Simulation summary

Calculations on LiSc₂O₃H (Immm) with HSE06 yield a volume of 9 Å3/atom. Calculations on RaMgSbH (P3m1) with PBEsol yield a volume of 26 Å3/atom. Calculations on ordered GaP₀.₂₅As₀.₇₅ (I-42m) with WC yield a volume of 22 Å3/atom. With vdW-DF-cx, we obtain for Hf₂TiTe₆ (P-3m1) a volume of 28 Å3/atom. Calculations on Ga₇P₂As₂Sb₃ (R3m) with HSE06 yield a volume of 25 Å3/atom. Calculations on rhombohedral BaBiO₃ (+0.8% [0001] uniaxial strain) with rMS-RPBEl yield a volume of 17 Å3/atom. As measured, unstrained BaBiO3 (R-3) has a volume of 16.58 Å³/atom (diffraction). With rVV10, we obtain for NaAlP₂S₆ (C2) a volume of 21 Å3/atom. With r²SCAN0+SOC, we obtain for SrK₂SiS₃Se (P1) a volume of 27 Å3/atom. With HSE06, we obtain for SrSn₄Se₅ (Immm) a volume of 28 Å3/atom. With MACE-MPA-0 (machine-learned potential), we obtain for Li₂TlAsTe₄ (I-42m) a volume of 31 Å3/atom. With r²SCAN+D4, we obtain for RbO2Cl (Cmcm) (+0.5% biaxial strain in the (001) plane) a volume of 20 Å3/atom. With r²SCAN+SOC, we obtain for In₂Ga₂AsSb₃ (P3m1) a volume of 30 Å3/atom.